Computed values

At the evGW0@r2SCAN level, Ba3SrO4 [Amm2] shows a computed bandgap of 3.05 eV.

At the HSE12+SOC level, the (110) surface of La2PtN2 [I4/mmm] (10.5 Å film) shows a conduction band minimum below the vacuum level of 2.65 eV.

At the HSEsol level, Hf4MoPd [P4/mmm] shows a computed bandgap of 0.00 eV.

At the DFT-PBEsol level, a (0 0 1)-oriented LuBiO4 surface [P2/c] (d_slab = 5.4 Å) shows a specific surface energy of 1.08 J/m^2.

According to r2SCAN+SOC, TiNb4Ge3 [I4/mcm] has a computed bandgap of 0.00 eV.

At the DFT (LDA) level, Zr incorporated on the Ti sublattice (Zr_Ti) in r-TiAl2 (1 of 8 replaced) shows a mean density of states in a window of roughly ±0.4 eV centred on EF of 0.451 states/eV per atom.

According to DFT-HSE06, the (110) surface of Mg5Ni [P4/mmm] (6.6 Å film) (remark: doubtful) has a mean density of states in a window of roughly ±0.2 eV centred on EF of 0.426 states/eV per atom.

Experiment gives Ba3Y4O9 (R3) a band gap of 5.59 eV (powder, diffuse reflectance). At the revM06 level, Ba3Y4O9 [R3] shows a computed max. energy gap near EF of 6.197 eV and a computed gap between the highest occupied and lowest unoccupied levels of 6.197 eV.

According to DFT (LDA), a (001) film of Mg2YNi (thickness: approx. 12 Å, indexing: ordered cell, substitution: In for outermost Mg) has a vacuum work function of 4.24 eV.

At the r2SCAN+rVV10 level, PdCrO4 [I4_1md] shows a mean density of states in a window of roughly ±0.4 eV centred on EF of 0.262 states/eV per atom, a spin polarization near the Fermi level of 94.06 % and a largest on-site spin moment of 1.886 μB.

At the PBEsol+SOC level, SrMnSi [P4/nmm] shows a mean density of states in a window of roughly ±0.4 eV centred on EF of 0.733 states/eV per atom, a largest on-site spin moment of 2.255 μB and a largest single-atom μ_orb (magnitude) of 0.027 μB.

According to r2SCAN+rVV10, a neutral vacancy on the S sublattice (V_S) (site 2 of 4) in TlCr5S8 [C2/m] (supercell size: 28 atoms) (remark: not the ground state) has a cell spin magnetic moment of 32 μB and a largest on-site spin moment of 3.312 μB.

At the DFT-PBEsol level, a neutral vacancy on the N sublattice (v_N) (next to 3 Nb and 3 V) in Nb3V2N5 [P-6m2] (pure-element reservoirs, 40-atom supercell) shows a defect formation enthalpy ΔHf of 4.34 eV.

At the r2SCAN+rVV10 level, a sheet of CoTe [P4/nmm] (4-layer) shows a vacuum work function of 4.24 eV.

At the HISS level, Ir substituting for Co in Y2Ru3CoSi4 [P-4m2] (1 in 4) shows a mean density of states in a window of roughly ±0.4 eV centred on EF of 0.290 states/eV per atom.

At the MACE-MPA-0 (machine-learned potential) level, P incorporated on the O sublattice (P_O) in Ba3SiO [Imma] (1 of 6 replaced) shows a substitutional energy of 3.93 eV.